Computed values

| formula | space group | system | experiment | theory | remark | result |
|---|---|---|---|---|---|---|
| Rb4CrPtF12 | R-3m | on the lattice of K4CrPtF12 | - | DFT (PBE) | - | maximum atom-resolved spin moment 1.600 μ_B |
| monoclinic FeGeO3 | C2/c, no. 15 | under biaxial strain of -1.5% in the (001) plane | - | HSE03 | - | maximum atom-resolved spin moment 3.488 μ_B |
| CdI2-type FeBr2 | - | uniaxial strain ε = +1% along [11-20] | unstrained FeBr2 (hexagonal, P-3m1): ordered moment 4.4 μB (for Fe, neutron diffraction) | HSE06 hybrid DFT | - | maximum atom-resolved spin moment 3.628 μ_B |
| monoclinic MnPS3 | C2/m, no. 12 | - | ordered moment 4.43 μB (for Mn, by neutron diffraction) | RPBE | not the ground state | maximum atom-resolved spin moment 4.193 μ_B |
| VBrCl | Cm | at 1.5 GPa | - | DFT-LDA | - | maximum atom-resolved spin moment 2.467 μ_B |
| CaCuFeF6 | P-31c | - | - | PBE+U | - | maximum atom-resolved spin moment 4.320 μ_B |
| Li2MnFeO4 | P2 | - | - | DFT (PBEsol) | - | maximum atom-resolved spin moment 3.578 μ_B |
| rhombohedral Cu2Sc3GaO8 | R-3m, no. 166 | under biaxial strain of +3% in the (11-20) plane | - | r2SCAN meta-GGA | - | maximum atom-resolved spin moment 0.683 μ_B; strain energy Es 12.00 meV per atom; average in-plane stress (tensile positive) 2.039 GPa |
| tetragonal K2MnF4 | I4/mmm, no. 139 | - | ordered moment 4.54 μB (K2NiF4 type, single crystal, for Mn, 4.2 K, neutron scattering) | HSE06 hybrid DFT | - | maximum atom-resolved spin moment 4.603 μ_B |
| monoclinic Ni6SnO8 | Cc, no. 9 | - | - | r2SCAN meta-GGA | - | maximum atom-resolved spin moment 1.580 μ_B |
| Cr2Al3Si | Fd-3m | - | - | DFT (PBE) | - | maximum atom-resolved spin moment 1.680 μ_B |
| hexagonal EuCuP | P63/mmc, no. 194 | - | - | DFT (PBE) | - | maximum atom-resolved spin moment 6.537 μ_B |
| CdNiO2 | R-3m | - | - | BLYP | - | maximum atom-resolved spin moment 1.511 μ_B |
| orthorhombic BaFe7O9 | Pmm2, no. 25 | - | - | r2SCAN meta-GGA | - | maximum atom-resolved spin moment 3.930 μ_B |
| monoclinic Ba2NdNbO6 | C2/m, no. 12 | - | - | PBEsol0 | - | maximum atom-resolved spin moment 2.838 μ_B |
| hexagonal MoFeB | P-62m, no. 189 | constrained to the NbFeB lattice | - | revPBE | doubtful | maximum atom-resolved spin moment 1.240 μ_B |
| tetragonal Rb3CrF6 | I4/mmm, no. 139 | - | - | RPBE | - | maximum atom-resolved spin moment 2.811 μ_B |
| Mn2SiO5 | Cmc21 | - | - | r2SCAN meta-GGA | - | maximum atom-resolved spin moment 3.850 μ_B |
| cubic ordered VNiSn0.25Si0.75 | P-43m, no. 215 | uniaxial strain ε = -2.4% along [111] | - | DFT (PBE) | - | maximum atom-resolved spin moment 1.187 μ_B; strain energy Es 5.327 meV per atom; uniaxial stress σ (positive in tension) -4.852 GPa |
| CsCrFe4O7 | Cmc21 | - | - | PBE+U | - | maximum atom-resolved spin moment 4.160 μ_B |
| Sr2MnVO6 | Pmm2 | on the lattice of Ba2MnVO6 | - | HSE06 hybrid DFT | - | maximum atom-resolved spin moment 3.264 μ_B |
| Mn3NiF8 | P-42m | - | - | r2SCAN meta-GGA | - | maximum atom-resolved spin moment 4.622 μ_B |
| Ba2LaFe3O7 | Fmmm | - | - | PBE+U | - | maximum atom-resolved spin moment 4.150 μ_B |
| rhombohedral K6Mn7O14 | R-3, no. 148 | - | - | r2SCAN meta-GGA | - | maximum atom-resolved spin moment 3.810 μ_B |
| tetragonal TlFeSn2O6 | P4mm, no. 99 | - | - | r2SCAN meta-GGA | - | maximum atom-resolved spin moment 3.820 μ_B |
| cubic NiFe2 | Fm-3m, no. 225 | - | - | HSE06 hybrid DFT | - | maximum atom-resolved spin moment 3.316 μ_B |
| K2Ti7Cr2O19 | C2/m | - | - | PBE+U | - | maximum atom-resolved spin moment 2.210 μ_B |
| hexagonal Gd2O3 | P-3m1, no. 164 | - | - | HSE03 | - | maximum atom-resolved spin moment 6.844 μ_B |
| rhombohedral MgNiFe4O8 | R3m, no. 160 | (0001) in-plane biaxial strain of -2.4%, no out-of-plane cell relaxation | - | r2SCAN meta-GGA | not the ground state | maximum atom-resolved spin moment 4.146 μ_B; average in-plane stress (tensile positive) -11.64 GPa |
| rhombohedral CrMnSb2O6 | R3, no. 146 | - | - | PBE+U | - | maximum atom-resolved spin moment 4.120 μ_B |
| FePS3 | C2/m | - | ordered moment 4.52 μB (monoclinic layered, single crystal, for Fe, 2 K, single-crystal neutron diffraction) | rev-vdW-DF2 | not the ground state | maximum atom-resolved spin moment 3.106 μ_B |
| TiVO3 | R3c | -2.4% biaxial strain in the (11-20) plane | - | PBE+U | - | maximum atom-resolved spin moment 2.326 μ_B |